hexagonal BN, under uniaxial strain of +0.8% in the [1-100] direction / GW (G0W0@PBE) / computed smallest direct gap 5.070 eV [lab value: BN (hexagonal (h-BN), P63/mmc): smallest direct gap = 6.45 eV (film, doped, 300 K, photocurrent excitation spectroscopy)]
Hf3SnO8 (Cmmm) / r2SCAN (remark: doubtful) / hole mass (harmonic mean over directions) 0.892 m_e
Pb2SeTe (R-3m), at a pressure of 1 GPa / PBEsol (remark: without LO-TO splitting) / highest zone-center phonon 126 cm-1
rock-salt SrS (Fm-3m) / PBE / volume 28 Å³/atom [lab value: volume = 27.26 Å³/atom (diffraction)]
Ag5In (Pmm2) / PBEsol / density of states within about 0.4 eV of the Fermi level 0.284 states/eV per atom
Au4In7Sb (Amm2), under uniaxial strain of -1.5% in the [010] direction / PBEsol (remark: doubtful) / density of states within about 0.4 eV of the Fermi level 0.323 states/eV per atom
Zr3Ni5Si8 (Pmm2), at a pressure of 2 GPa / PBE / volume 14 Å³/atom
MoAl2 (Fm-3m) / PBE / volume 19 Å³/atom
AgCuSn (I4/mmm), under uniaxial strain of -2.4% in the [110] direction / LDA / computed band gap 0.0 eV
IrPdGe2 (Pmc2_1) / PET-OMAD-S (machine-learned potential) (remark: without LO-TO splitting) / highest zone-center phonon 252 cm-1
W2CoNi (Pmmm), in the W2PtNi lattice / r2SCAN / density of states within about 0.2 eV of the Fermi level 0.811 states/eV per atom / mean Fermi velocity 3.512 10⁵ m/s
TaMoCuAl5 (P4/mmm) / PBEsol / elastic constant C33 273.9 GPa / elastic constant C44 105.0 GPa / Poisson's ratio (Hill average) 0.235 / longitudinal speed of sound in a polycrystal 6.420 km/s / transverse speed of sound in a polycrystal 3.779 km/s / elastic Debye temperature 506.5 K